Simulation summary

According to r²SCAN, RbMgMnF6 [Imma] has a maximum spin magnetic moment on a single atom of 3.730 μB.
At the r²SCAN level, FeZnMn4O8 [F-43m] shows a maximum spin magnetic moment on a single atom of 3.960 μB.
At the PBE+U level, Na2BaV2O7 [Cmcm] shows a maximum spin magnetic moment on a single atom of 0.000 μB.
At the GGA-PBE level, YCrO3 [Pnma] (remark: not the ground state) shows a maximum spin magnetic moment on a single atom of 2.759 μB. Experiment gives it an ordered moment of 2.96 μB (for Cr, 4.2 K).
At the r²SCAN level, Mn2Fe2Ta2O9 [P-3c1] shows a maximum spin magnetic moment on a single atom of 4.480 μB.
At the vdW-DF2 level, CdMnTe2 [Cm] (+0.75% shear strain between [100] and [010]) shows a maximum spin magnetic moment on a single atom of 4.428 μB, a strain energy Es of 0.082 meV atom⁻¹ and a shear stress σs of 0.094 GPa.
According to rev-vdW-DF2, Mn2P2S3Se3 [R3] (+3% (0001) biaxial strain, out-of-plane dimension fixed) has a maximum spin magnetic moment on a single atom of 4.197 μB, a strain energy Es of 14.09 meV atom⁻¹ and an average of the two in-plane principal stresses (tension taken as positive) of 3.408 GPa. When unstrained MnPS1.5Se1.5 (alloy, layered rhombohedral, MnPSe3 type, R-3) is measured, the ordered moment is 4.37 μB (for Mn, 15 K, neutron magnetic PDF).
According to PBE+U, NaNiSiO4 [P2_12_12_1] has a maximum spin magnetic moment on a single atom of 2.150 μB.
At the GGA-PBEsol level, hedenbergite (CaFeSi2O6) (under biaxial strain of -2% in the (100) plane) shows a maximum spin magnetic moment on a single atom of 3.384 μB, a strain energy Es of 5.521 meV atom⁻¹ and an average of the two in-plane principal stresses (tension taken as positive) of -4.116 GPa.
According to GGA-PBEsol, BiMnO3 [R3m] has a maximum spin magnetic moment on a single atom of 3.584 μB. As measured, BiMnO3 (monoclinic perovskite, C2) has an ordered moment of 3.2 μB (for Mn, 20 K, neutron powder diffraction).
According to r2SCAN+rVV10, CrBr3 [R-3] has a maximum spin magnetic moment on a single atom of 3.044 μB. Measurements on it find an ordered moment of 2.83 μB (rhombohedral BiI3 type, for Cr, polarized neutron diffraction).
According to HSE, a sheet of MnPS3 (remark: not the ground state) has a maximum spin magnetic moment on a single atom of 4.434 μB.
At the r²SCAN level, Ba6Ru2CoO12 [Cm] shows a maximum spin magnetic moment on a single atom of 2.660 μB.
At the rSCAN level, Cs3CoBr5 [I4/mcm] (under biaxial strain of -1% in the (001) plane) shows a maximum spin magnetic moment on a single atom of 2.460 μB.
At the GGA-PBEsol level, α-VSO5 (opposite spins on successive (100) layers) shows a maximum spin magnetic moment on a single atom of 0.982 μB and a relative energy vs. FM start of 3.15 meV per V atom.
At the GGA-PBE level, tetragonal PbVO3 (opposite spins on successive (110) layers) shows a maximum spin magnetic moment on a single atom of 1.039 μB.
At the GGA-PBE level, CoAl2O4 [Fd-3m] (+3.6% biaxial strain in the (001) plane, other dimensions held) shows a maximum spin magnetic moment on a single atom of 2.698 μB. In experiments on unstrained CoAl2O4 (spinel, Fd-3m), the ordered moment is 1.9 μB (for Co, 3 K, neutron powder diffraction).
According to r²SCAN, BaScCo2O5 [P4/nmm] has a maximum spin magnetic moment on a single atom of 2.780 μB.
According to r²SCAN, WCrO6 [P4/mmm] (-3% biaxial strain in the (001) plane, other dimensions held) (remark: doubtful) has a maximum spin magnetic moment on a single atom of 0.400 μB.
According to GGA-PBE, TlCoSb [Pna2_1] has a maximum spin magnetic moment on a single atom of 0.010 μB.
According to HSE, MnSe [I-4m2] (under biaxial strain of +2% in the (110) plane) has a maximum spin magnetic moment on a single atom of 4.335 μB.
According to r²SCAN, FeVO4-II ([001]–[010] shear strain: +1.5%) (remark: not the ground state) has a maximum spin magnetic moment on a single atom of 4.128 μB, a strain energy Es of 0.572 meV atom⁻¹ and a shear stress σs of 1.039 GPa. As measured, unstrained FeVO4 (P-1) has an ordered moment of 4.51 μB (for Fe, the largest of three sites, along the ellipse's major axis, at 2 K, by neutron diffraction).
According to GGA-PBE, ramsdellite MnO2 has a maximum spin magnetic moment on a single atom of 2.744 μB. Experiment gives MnO2 (rutile, P42/mnm) an ordered moment of 2.34 μB (for Mn, neutron scattering).
At the r²SCAN level, Os2FeO6 [P2_1/c] shows a maximum spin magnetic moment on a single atom of 4.020 μB.
At the WC level, Ba2LaRuO6 [R-3] (pressure: 5 GPa) shows a maximum spin magnetic moment on a single atom of 1.510 μB. When Ba2LaRuO6 (P-1) at ambient pressure is measured, the ordered moment is 1.96 μB (powder, for Ru, neutron diffraction).
At the r²SCAN level, K2Bi2Mn2O7 [P-3m1] shows a maximum spin magnetic moment on a single atom of 3.730 μB.
According to PBE+U, EuNi3Al6 [Pmmn] has a maximum spin magnetic moment on a single atom of 6.670 μB.
According to rev-vdW-DF2, VFeS2F2 [Pmm2] (pressure: 8 GPa) has a maximum spin magnetic moment on a single atom of 0.066 μB.
According to PBE+U, Bi3NiO6 [P31c] has a maximum spin magnetic moment on a single atom of 1.760 μB.
According to SCAN, NaCoO2 [Pmmn] (ε_[001] = +2%, uniaxial) has a maximum spin magnetic moment on a single atom of 1.839 μB.
According to GGA-PBE, HfTiVN3 [C2/c] (remark: doubtful) has a maximum spin magnetic moment on a single atom of 0.655 μB.
At the PBE+U level, Ba2SrNi2O6 [I4/mmm] shows a maximum spin magnetic moment on a single atom of 1.560 μB.